* GeLa2Ru2Si in P4mm: HSE06 hybrid DFT volume 21.8 Å^3/atom
* BaSrGa4O8 in P-31m: G0W0+BSE n(589 nm) with excitonic effects 1.875
* Cs2CuF6K double perovskite: PBEsol+U+SOC largest local magnetic moment (spin contribution) 1.167 μ_B, largest magnitude of the atomic orbital moment μ_L 0.110 μ_B
* AsFTe in P6_3mc: r2SCAN meta-GGA (remark: doubtful) electron band mass 0.28 m_e
* diamond-cubic Ge, at a pressure of 2 GPa: vdW-DF-cx volume 22.3 Å^3/atom [experiment: Ge (Fd-3m) at ambient pressure: volume 22.64 Å³/atom (298 K, diffraction)]
* O6PbTa2 in P4/mmm, uniaxial ε_[001] = +2.25%, ε_⊥ = 0: r2SCAN meta-GGA theoretical bandgap 2.43 eV
* AlAs3Bi3In5 in P3m1, using the In5AlAs3Sb3 cell parameters: PET-MAD-S 1.6 (machine-learned potential) (remark: without LO-TO splitting) highest Γ-point phonon frequency 352 cm-1
* BaSrMgMoO6 in F-43m, at 15 GPa: DFT (PBEsol) volume 11.6 Å^3/atom
* Hf2PtSi2 in Immm: HSE06 hybrid DFT incompressibility 185 GPa
* CaO3Sn in R-3, uniaxial strain ∥ [11-20]: -1%: HSE06 hybrid DFT c 15.37 angstrom, theoretical density 5.161 g/cm^3, mean distance to the closest neighbouring atom 2.093 angstrom, smallest first-neighbour distance of calcium 2.283 angstrom, maximum first-shell Ca–neighbour separation r_max 2.477 angstrom, average lateral strain 0.345 % [experiment: unstrained CaO3Sn (R-3): a = 5.487, c = 15.287 Å (diffraction); unstrained CaO3Sn (perovskite type, Pnma): density 5.572 g/cm³ (X-ray cell volume)]
* Li2SnGeSeS3 in Cm: SevenNet-l3i5 (machine-learned potential) E_f -0.75 eV per atom
* GeLi2MgTe4 in I-4, +2% biaxial (001) strain at constant perpendicular cell length: r2SCAN meta-GGA mean distance to the closest neighbouring atom 2.697 angstrom, smallest first-neighbour distance of tellurium 2.613 angstrom, maximum first-shell Te–neighbour separation r_max 2.917 angstrom